Computed values

We ran PBEsol on Heusler Ru2MnSi in Fm-3m and found that its spin moment of Mn is 2.85 μB.
When α-MnMoO₄ is calculated with HSE06, the spin moment of Mn is 4.20 μB.
We ran r2SCAN+D4 on spinel Cr₂MnS₄ in Fd-3m and found that its spin moment of Mn is 4.11 μB and its spin moment of Cr is 2.77 μB. When it is measured, the ordered moment is 4.7 μB (powder, for Mn, 4.2 K, neutron diffraction) and the ordered moment is 3 μB (powder, for Cr, 4.2 K, neutron diffraction).
When Heusler GeMnRu₂ is calculated with HSEsol, the spin moment of Mn is 3.70 μB. As measured, GeMnRu2 (Fm-3m) has an ordered moment of 3.8 μB (for Mn, neutron diffraction).
When Cu₂InMn in Fm-3m is calculated with BEEF-vdW, the spin moment of Mn is 3.83 μB.
We ran vdW-DF-cx on braunite Mn₇O₁₂Si and found that its spin moment of Mn is 3.88 μB.
We ran optB88-vdW on BiMn2O5 in Pbam and found that its spin moment of Mn is 2.98 μB.
When sursassite (Al₃H₃Mn₂O₁₄Si₃) is calculated with AM05, the spin moment of Mn is 4.13 μB.
When CuMnO2 in C2/m is calculated with r2SCAN, the spin moment of Mn is 3.27 μB. In experiments on CuMnO2 (C2/m), the ordered moment is 3.03 μB (for Mn, 4 K, neutron powder diffraction).
We ran optB88-vdW on B20 MnSi in P2₁3 and found that its spin moment of Mn is 0.98 μB. Measurements on it find an ordered moment of 0.4 μB (B20, for Mn, approximate, low-temperature helical phase).
When MnNi in P4/mmm is calculated with r2SCAN+D4, the spin moment of Mn is 3.77 μB and the spin moment of Ni is 1.01 μB. When MnNi (CuAu (L1_0) type, P4/mmm) is measured, the ordered moment is 4 μB (for Mn, 77 K, neutron diffraction).
We ran B3LYP on MnO₄S in Cmcm and found that its spin moment of Mn is 4.23 μB. When it is measured, the ordered moment is 4.8 μB (for Mn, 4.2 K, neutron powder diffraction).